With LDA+U, we obtain for Pr$_{2}$O$_{2}$S (space group P$\bar{3}$m1) a net magnetic moment of 0.80 μB per atom.
With vdW-DF-C09, we obtain for rhombohedral CrCl$_{3}$ (space group R$\bar{3}$) a net magnetic moment of 0.75 μB per atom. Experimentally, CrCl3 (R-3) has a saturation moment per atom of 0.72 μB (in a saturating field, magnetometry).
With r2SCAN, we obtain for a (110)-oriented surface of CoNiCu (space group P4mm) (3.5 Å film) a net magnetic moment of 0.94 μB per atom.
With SOGGA, we obtain for a (100) thin film of TiAu (about 14 Å thick) a net magnetic moment of 0.33 μB per atom.
With PBEsol+SOC, we obtain for LaUW$_{2}$B$_{8}$ (space group Amm2) a net magnetic moment of 0.03 μB per atom.
Calculations on Hf4Fe (space group I4/m) with r²SCAN+rVV10 yield a net magnetic moment of 0.07 μB per atom.
With PBEsol, we obtain for Ba$_{2}$IrCuO$_{6}$ (space group I4/m) (remark: doubtful) a net magnetic moment of 0.00 μB per atom.
With HSE06, we obtain for a (100)-oriented surface of MnNi$_{2}$Zn (space group I4/mmm) (5.6 Å film) a net magnetic moment of 1.33 μB per atom.
Calculations on the (11-20) surface of Co3Ag2Cu2 (space group R3m) (3.9 Å film) with PBEsol yield a net magnetic moment of 0.79 μB per atom.
With PBEsol, we obtain for the (100) surface of Mn2Ga3 (space group P4/m) (9.0 Å film) a net magnetic moment of 1.04 μB per atom.
Calculations on the (11-20) surface of IrCo3Ni (space group R3m) (6.4 Å film) with BEEF-vdW yield a net magnetic moment of 1.25 μB per atom.
Calculations on BaSr$_{2}$Fe$_{2}$O$_{6}$ (space group I4/mmm) with HSE06 (remark: not the ground state) yield a net magnetic moment of 0.91 μB per atom.
With rev-vdW-DF2, we obtain for a sheet of VSn2Se6 (space group C2/m) (2 layers) a net magnetic moment of 0.05 μB per atom.
Calculations on the (100) surface of Cs2VCl4Br2 (space group I4/mmm) (11.0 Å film) with r2SCAN yield a net magnetic moment of 0.11 μB per atom.
With PBEsol+SOC, we obtain for a (11$\bar{2}$0) thin film of Gd$_{2}$O$_{3}$ (about 7 Å thick, with Ga for the outermost Gd) a net magnetic moment of 1.39 μB per atom.
Calculations on a (10$\bar{1}$0)-oriented surface of NiPbF$_{6}$ (space group R$\bar{3}$) (4.5 Å film) with HSE06 yield a net magnetic moment of 0.25 μB per atom.
With optB88-vdW, we obtain for U$_{3}$Pd$_{2}$PtIn$_{3}$ (space group P$\bar{6}$) a net magnetic moment of 0.76 μB per atom.
Calculations on Co2Si (space group Pnma) with LDA yield a net magnetic moment of 0.12 μB per atom.
With HSE06, we obtain for a (111)-oriented surface of Tl$_{2}$ReCl$_{6}$ (space group Fm$\bar{3}$m) (22.5 Å film) (remark: not the ground state) a net magnetic moment of 0.33 μB per atom.
Calculations on MnFe$_{3}$PdNi$_{5}$ (space group Pmm2) with LDA yield a net magnetic moment of 1.21 μB per atom.
Calculations on the (001) surface of ferberite (FeWO4) (space group P2/c) (9.8 Å film) with r²SCAN+rVV10 yield a net magnetic moment of 0.67 μB per atom.
With PBEsol, we obtain for Ag$_{4}$Fe$_{2}$Sn$_{2}$Se$_{7}$S (space group Pm) (remark: not the ground state) a net magnetic moment of 0.49 μB per atom.
Calculations on a (100)-oriented surface of MnGaAl$_{2}$ (space group I4/mmm) (5.6 Å film) with SOGGA yield a net magnetic moment of 0.68 μB per atom.
With r2SCAN, we obtain for NbWCo$_{10}$Pt$_{2}$Al$_{2}$ (space group Imm2) a net magnetic moment of 0.71 μB per atom.